Computed values

Compound	Space group	System	Method	Remark	Volume [Å³/atom]	experiment
InGaTe	#156	-1% uniaxial strain parallel to [0001]	PET-OMAD-S (machine-learned potential)	-	26.4	-
ZnTiO3	#2	(001) biaxial strain, ε = +2%	PBEsol	-	14.3	-
LuLi2GaS4	#82	-	r2SCAN	-	22.3	-
CuCd2GaS4	#82	-	r2SCAN	-	21.7	-
ordered Sn0.75Ge0.25S2	#1	-	PBEsol+D3(BJ)	doubtful: it relaxed to a cell whose proportions differ from the given one's by over 8%	23.6	-
ordered ZnSe0.5Te0.5	#156	at 0.5 gigapascals	HISS	-	25.4	-
GaAl2P3	Imm2	-1% uniaxial strain along [100]	PET-OMat-S+D3(BJ) (machine-learned potential)	-	20.1	-
Al4NAs3	#38	-	SevenNet-0 (machine-learned potential)	-	19.4	-
Na2SrSnS4	#121	-	PBEsol+D3	-	22.2	Na2SrSnS4 (R3c): volume = 24.32 Å³/atom (296 K, diffraction)
Ga2Al2As3Sb	#42	-	HSE06	-	24.4	-
ordered Ga0.75Al0.25N	#38	+3% uniaxial strain parallel to [001]	PBEsol	-	11.3	-
Cr2MoSi	#40	-	LDA	-	12.1	-
Ag2CdSiSe4	#121	-	HSE06	-	25.9	-
In3Ga2AlP6	#25	-	r2SCAN	-	22.9	-
BaRuGa3	#107	-	LAK	-	26.3	-
AlSCl	R3m	-	r2SCAN+D3(BJ)	-	22.9	-
RuCu8	#139	-	HISS	-	12.1	-
Mg2C3	#12	(100) biaxial strain, ε = -1.5%	HISS	-	10.6	-
HgO	P3221	+2.4% uniaxial strain along [0001]	LDA	-	15.4	unstrained HgO (Imm2): volume = 16.13 Å³/atom (diffraction)
In2Si2S3O3	#1	-1% uniaxial strain parallel to [001]	PBEsol	-	17.0	-
Ag2ZnSiS2Te2	#5	-	PBEsol	-	24.0	-
PdCo8	#139	-	HSE06	doubtful: it relaxed to a cell whose proportions differ from the given one's by over 8%	12.3	-
AlVO4	#216	at 4.5 gigapascals	MACE-MPA-0 (machine-learned potential)	-	20.9	-
ScTiIrGa	#99	-	LAK	-	17.1	-